Lattice constant c: theory against experiment

Zr3GeO8 (I-42m): calculated: PBEsol 10.43 Å; PBE 10.58 Å; r²SCAN 10.49 Å; HSE06 10.46 Å | experiment: 10.55 Å (neutron diffraction)
CdI2-type YbI2: calculated: HSE06+D3 7.109 Å | experiment: 6.972 Å; 6.97 Å (CdI2 type (C6))
UCr4C4 (I4/m): calculated: PBEsol 2.971 Å | experiment: 3.075 Å (X-ray diffraction)
Sr2CuO4 (I4/mmm): calculated: PBE 12.33 Å; r²SCAN 12.25 Å; LDA 12.06 Å | experiment: 12.507 Å (oxygen content 4-δ)